First-principles data

With PBE+D3(BJ), we obtain for Te-I (uniaxially strained by -4.5% along [1-100], zero transverse strain) a theoretical Eg of 0.00 eV. Experiment gives unstrained Te (hexagonal, P3121) a band gap of 0.32 eV (electrical conductivity).
With mBJ, we obtain for K5SnAs3 in P21/c (+0.5% biaxial strain in the (001) plane) a theoretical Eg of 1.80 eV.
Calculations on tetragonal BaSrRu2O6 in P4/mmm (-4.5% isotropic strain within the (001) plane) with SevenNet-l3i5 (machine-learned potential) yield a ΔE vs. the undeformed cell of 44.49 meV atom⁻¹ and an average in-plane normal stress (+ tensile, − compressive) of -11.94 GPa.
Calculations on InC6 in P6/mmm with PET-OMat-S (machine-learned potential) yield a mean atomic volume of 17.2 Å3/atom.
With r2SCAN meta-GGA, we obtain for trigonal BeZn2SSe2 in P3m1 a mean atomic volume of 19.9 Å3/atom.
With DFT (PBE), we obtain for monoclinic CoCuGeSi in Pm (-0.8% uniaxial strain parallel to [010]) a theoretical Eg of 0.00 eV.
With PBEsol+SOC, we obtain for bcc Fe in Im-3m a density of states within about 0.2 eV of the Fermi energy of 0.951 states/eV per atom, a Fermi-surface average of vF of 3.835 10⁵ m/s and a maximum site-projected spin moment of 2.215 Bohr magnetons. When it is measured, the ordered moment is 2.22 μB (bcc, for Fe, polarised neutron diffraction).
With r2SCAN meta-GGA, we obtain for zircon-type LaPO4 a mean atomic volume of 13.8 Å3/atom. In the lab, LaPO4 (P21/c) shows a volume of 12.74 Å³/atom (diffraction).
With TPSS, we obtain for zinc-blende CdTe in F-43m (-1% biaxial strain in the (110) plane) a ΔE vs. the undeformed cell of 1.331 meV atom⁻¹ and an average in-plane normal stress (+ tensile, − compressive) of -0.594 GPa.
Calculations on trigonal HfTaSnS6 in P3m1 (3 GPa) with PBE+D3(BJ) yield a mean atomic volume of 19.5 Å3/atom.
With GFN1-xTB (tight binding), we obtain for zinc-blende AlP in F-43m (+1.2% isotropic strain within the (110) plane) a mean atomic volume of 21.9 Å3/atom.
Calculations on Cu3Ti4O12 in Im-3 (on the lattice of Cu3Sn4O12) with WC yield a density of states within about 0.4 eV of the Fermi energy of 0.365 states/eV per atom.
Calculations on hexagonal MoSSe in P-6m2 with PET-OMat-S (machine-learned potential) (remark: doubtful: it includes the strain energy of another functional's geometry) yield a formation energy of -0.75 eV/atom.
Calculations on orthorhombic FeCoPtNi in Pmmm ([010], [100] shear strain component = +4.5%) with DFT (PBEsol) yield an average distance from each atom to its closest neighbor of 2.491 angstrom, a shortest center-to-vertex distance in the Pt coordination polyhedron of 2.491 angstrom and a distance from Pt to its farthest first-shell neighbor of 2.605 angstrom.
With r2SCAN meta-GGA, we obtain for trigonal AgTlSe2 in P3m1 a density of states within about 0.2 eV of the Fermi energy of 0.238 states/eV per atom and a Fermi-surface average of vF of 2.700 10⁵ m/s.
Calculations on triclinic TeSe in P1 (ordered P1 structure with 33% unlike-atom pairs) with DFT (PBEsol) yield a mean atomic volume of 27.9 Å3/atom.
Calculations on trigonal In6GaAlN8 in P3m1 (-1.5% isotropic strain within the (0001) plane) with DFT-LDA yield a hole effective mass mh* harmonically averaged over directions of 0.189 m_e, a ΔE vs. the undeformed cell of 6.365 meV atom⁻¹ and an average in-plane normal stress (+ tensile, − compressive) of -4.789 GPa.
With SevenNet-0 (machine-learned potential), we obtain for HfWN in P31m a stiffness matrix element C44 of 69.47 GPa, a Voigt-Reuss-Hill Poisson ratio ν_VRH of 0.375, a longitudinal sound speed in the polycrystalline material of 4.843 km s⁻¹, a shear sound speed (polycrystalline) of 2.163 km s⁻¹ and a θD^el of 303.1 K.
With GLLB-SC, we obtain for trigonal HfZrS2Se2 in P3m1 a theoretical Eg^dir of 2.032 eV.
Calculations on monoclinic GeSiO4 in P2_1 (-1.5% uniaxial strain parallel to [100]) with rigid-ion Morse (force field) yield a uniaxial stress (+ tensile, − compressive) of -0.446 GPa.
Calculations on trigonal CO2 in P3_121 with r2SCAN meta-GGA yield an energy relative to the P6222 phase of -174.2 meV atom⁻¹.
Calculations on Ge2Au2Te5 in P-3m1 (P-3m1 order with 0% unlike pairs) with PET-MAD-S 1.6 (machine-learned potential) yield a relative energy taking the P-3m1 atomic ordering with 29% unlike-species pairs as zero of -0.980 meV atom⁻¹.
With BLYP, we obtain for rhombohedral Al2PSb in R-3m a formation energy of -0.17 eV/atom.
With DFT-LDA, we obtain for cubic perovskite CaNiH3 a mean atomic volume of 8.2 Å3/atom. In the lab, it shows a volume of 8.96 Å³/atom (diffraction).